Computed values

Calculations on a Mg2Ge(10-10) slab in No. 189 (6.2 Å film) with HSE12 yield a calculated band gap of 0.00 eV. Experimentally, bulk Mg2Ge (Fm-3m) has a band gap of 0.54 eV (polycrystal).
With r2SCAN+D3(BJ), we obtain for the (10-10) surface of Sc3PdAl3Si2 in P-62m (17.1 Å film) a calculated band gap of 0.00 eV.
Calculations on a Mg4PtPdGe2(11-20) slab in No. 187 (6.6 Å film) with r²SCAN yield a calculated band gap of 0.00 eV.
With HSE06, we obtain for a BaAg2SiSe2Te2(100) slab in No. 5 (7.3 Å film) a calculated band gap of 2.50 eV.
With HSE06, we obtain for a MnNi5(10-10) slab in No. 189 (7.4 Å film) a calculated band gap of 0.00 eV.
With HSEsol, we obtain for the (110) surface of Hf2Ti3CN4 in I4mm (8.7 Å film) a calculated band gap of 0.00 eV.
With HISS, we obtain for BiAsSe3 in No. 160 a calculated band gap of 0.89 eV.
With TM, we obtain for TiRhCuSn in No. 216 (remark: doubtful: the gap is so narrow that the bands may be crossed or inverted) a calculated band gap of 0.04 eV.
With optB88-vdW, we obtain for Ga2AlAs2Sb in Imm2 a calculated band gap of 0.27 eV.
Calculations on ordered In0.8Al0.2P0.4Sb0.6 in No. 44 with HSE06 yield a calculated band gap of 0.63 eV.
Calculations on a GaAlGe(110) slab in No. 216 (4.4 Å film) with HSE06 yield a calculated band gap of 0.00 eV.
Calculations on the (010) surface of NaSnF2Br in P21/m (6.1 Å film) with PBEsol yield a calculated band gap of 3.59 eV.
With HSE06, we obtain for FeCo4Al3 in P4/mmm a calculated band gap of 0.00 eV.
Calculations on LiGaSeS in No. 24 with mBJ yield a calculated band gap of 3.80 eV.
Calculations on a (11-20) film of BaRhTeO6 (about 8 Å thick (on the ordered crystal's own axes)) with HSE06 yield a calculated band gap of 0.00 eV.
With AM05, we obtain for a LaCoC2(010) slab in No. 9 (5.4 Å film) a calculated band gap of 0.17 eV.
With r2SCAN+SOC, we obtain for Ta5W4Al in No. 123 a calculated band gap of 0.00 eV.
Calculations on Y3NpSb4 in No. 221 with HISS yield a calculated band gap of 0.00 eV.
Calculations on a sheet of Po3Bi2 in No. 166 (3 layers) with LDA (remark: doubtful: the gap is so narrow that the bands may be crossed or inverted) yield a calculated band gap of 0.06 eV.
With HSE06, we obtain for PbGeTeO6 in P312 a calculated band gap of 3.66 eV.
With HSE06, we obtain for a (100) film of YbAu2Si2 (about 11 Å thick, with Pt for the outermost Au) a calculated band gap of 0.00 eV.
Calculations on a ReSeTe(110) slab in No. 216 (9.0 Å film) with r2SCAN+rVV10 yield a calculated band gap of 0.00 eV.
Calculations on a sheet of NbFe2Te3 in P21/m (1 layer) with rVV10 yield a calculated band gap of 0.00 eV.
Calculations on orthorhombic Sb2Se3 in No. 62 with HSE06@PBE yield a calculated band gap of 1.26 eV. As measured, it has a band gap of 1.2 eV (orthorhombic).